Simulation summary

Calculations on VCdN$_2$ (space group R$\bar{3}$m) (lattice fixed to that of MnVN$_2$) with GGA-PBE yield a theoretical band gap of 0.0 eV.

Calculations on ordered Ga$_{0.5}$Al$_{1.5}$O$_3$ (space group R3) (-2% uniaxial deformation along [11$\bar{2}$0]) with PET-OMAD-S (machine-learned potential) yield a volume per atom of 9 Å3/atom.

Calculations on Nb3Ir (space group Pm-3n) (+1.2% biaxial strain in the (001) plane) with r²SCAN yield a volume per atom of 17 Å3/atom. In experiments on unstrained Nb3Ir (Pm-3n), the volume is 16.89 Å³/atom (diffraction).

Calculations on CuAlO2 (space group P3m1) with SCAN yield a mean Fermi velocity ⟨v$_F$⟩ of 1.165 10⁵ m/s.